DFT results

When NiTiO3 (space group R3c) is calculated with WC, the largest single-site spin moment (m_max) is 1.406 μ_B. Measurements on NiTiO3 (R-3) find an ordered moment of 2.25 μB (powder, for Ni, neutron diffraction).

When ScGaAl2N4 (space group No. 8) is calculated with GGA-PBE, the E_f is -1.2 eV/atom.